Calculated properties

NbSe2 [P63/mmc], sheet, 4 layers | PBE+D3(BJ) | work function 5.6 eV; vs observed: NbSe2 (P63/mmc): work function = 5.9 eV
Y₂Al₃As₂, slab model of the (001) surface, about 14 Å thick, orientation given in the ordered crystal's axes, with phosphorus in place of the outermost arsenic | PW91 | work function 3.5 eV
TaAl12 [Im-3], (001) surface, 3.8 Å film | PBEsol | work function 4.3 eV
TiNbRu₄Al₂ [R-3m, no. 166], (10-10)-oriented surface, 5.0 Å thin film | r2SCAN | work function 4.2 eV
Os₂P₂NCl [Pc, no. 7], (010)-oriented surface, 16.8 Å thin film | RPBE | work function 5.1 eV
Hf₂SSeTe₂ [Pm, no. 6], two-dimensional crystal, 1 ML | PBE+D3(BJ) | work function 4.7 eV
MnP-type chromium phosphide, (010)-oriented surface, 9.1 Å thin film | r2SCAN (remark: doubtful) | work function 4.6 eV
HfCuGe [I4/mmm], (001) surface, 6.7 Å film | revPBE | work function 3.2 eV
HfVGe, slab model of the (001) surface, about 7 Å thick, orientation given in the ordered crystal's axes, with gallium in place of the outermost germanium | MS2 | work function 3.6 eV
ordered Hf₀.₅Ti₀.₅N [Pmmn, no. 59], (001)-oriented surface, 10.5 Å thin film | LDA | work function 3.3 eV
Zr₂NbMoC₄ [C2/m, no. 12], (010)-oriented surface, 8.0 Å thin film | PBE | work function 3.5 eV
body-centered tetragonal indium, (001)-oriented surface, 11.2 Å thin film | PBEsol | work function 4.1 eV; vs observed: In (I4/mmm): work function = 4.12 eV
MgSb2 [P21/m], (010) surface, 4.0 Å film | optB88-vdW | work function 4.2 eV
L1₁-ordered PtCu, (10-10)-oriented surface, 6.3 Å thin film | PBE | work function 5.1 eV
W4Mo [C2/m], (100) surface, 12.9 Å film | PBEsol | work function 4.4 eV
LiAg₂ [P-3m1, no. 164], (0001)-oriented surface, 20.4 Å thin film | PBE+D3 | work function 4.0 eV
TaNb₂CN₂ [Immm, no. 71], (001)-oriented surface, 4.7 Å thin film | rev-vdW-DF2 | work function 3.9 eV
TiNiGe [Pnma], (100) surface, 6.1 Å film | PBE | work function 2.8 eV
GaNbSi₂ [P2₁, no. 4], (001)-oriented surface, 10.0 Å thin film | PBE | work function 4.5 eV
niobium nitride (NbN), slab model of the (10-10) surface, approximately 10 Å thick | RPBE | work function 3.5 eV
ordered Zr₀.₅Ti₀.₅N [P4/mmm, no. 123], (110)-oriented surface, 4.5 Å thin film | rVV10 | work function 3.1 eV
B2 ruthenium monosilicide, (110)-oriented surface, 8.2 Å thin film | LDA | work function 5.2 eV
iron diarsenide (FeAs₂), slab model of the (100) surface, ca. 10 Å thick, outermost arsenic exchanged for antimony | PBEsol | work function 4.4 eV
hafnium monosilicide (HfSi), slab model of the (100) surface, ca. 10 Å thick, outermost hafnium exchanged for platinum | HSE03 (remark: doubtful: this k-mesh is coarse for a metal) | work function 4.7 eV
TiGeSb [P4/nmm, no. 129], (100)-oriented surface, 3.7 Å thin film | LDA | work function 4.4 eV
Ta₂WMoSi₈ [Cmm2, no. 35], (010)-oriented surface, 8.0 Å thin film | PBE | work function 4.3 eV
CoAgCu₂ [P-6m2, no. 187], (11-20)-oriented surface, 5.2 Å thin film | r2SCAN | work function 4.3 eV
ZrTiNb₂N₄ [C2/m, no. 12], (010)-oriented surface, 7.8 Å thin film | rev-vdW-DF2 | work function 3.7 eV
orthorhombic nickel germanide [Pnma, no. 62], (001)-oriented surface, 11.5 Å thin film | LDA | work function 4.5 eV
TaSiC2 [R3m], (11-20) surface, 4.8 Å film | PBE | work function 4.4 eV
niobium carbide (NbC) [F-43m, no. 216], (110)-oriented surface, 6.8 Å thin film | PBE | work function 3.9 eV; vs observed: NbC (Fm-3m): work function = 4.02 eV (298 K)
TiZrNTe₂, vanadium atom occupying a zirconium lattice site in a sheet, 1 out of 7 | r2SCAN+D3(BJ) (remark: doubtful) | work function 4.5 eV